HfSiO4 in I41/amd; PET-OMAD-S (machine-learned potential); VRH shear modulus G 107.6 GPa; E$_{VRH}$ 278.0 GPa; C$_{11}$ 418.2 GPa; C$_{12}$ 63.46 GPa; C$_{13}$ 147.3 GPa; C$_{33}$ 471.9 GPa; vs observed: Young's modulus = 297 GPa (powder, nanoindentation)
CTiW in P3m1; PBEsol; ΔE$_{f}$ -0.52 eV per atom
boron antimonide in Fmm2; rev-vdW-DF2 (remark: doubtful); V/N 23.6 A^3/atom
AlAs$_{2}$B in P-4m2, (001) biaxial strain, ε$_{∥}$ = +2%, ε$_{⊥}$ = 0; HSE06@PBE; theoretical lowest direct band-gap energy E$_{dir}$ 1.416 eV
CoTi$_{3}$ in P4/mmm; PET-OMat-S (machine-learned potential); C$_{44}$ 61.07 GPa; Poisson's ratio (Voigt–Reuss–Hill average) 0.323; speed of sound (longitudinal, polycrystalline) 5.919 km/s; v$_{t}$ (polycrystal) 3.025 km/s; θ$_{D}$ from the mean sound velocity 408.8 K
Br$_{3}$Cs$_{4}$I in Im-3m; PET-OMAD-S (machine-learned potential); B$_{0}$ 14 GPa
Al$_{2}$NiRh in P4/mmm; LDA; θ$_{D}$ from the mean sound velocity 522.3 K
Ti2VCN2 in I4mm; LDA; theoretical bandgap energy 0.00 eV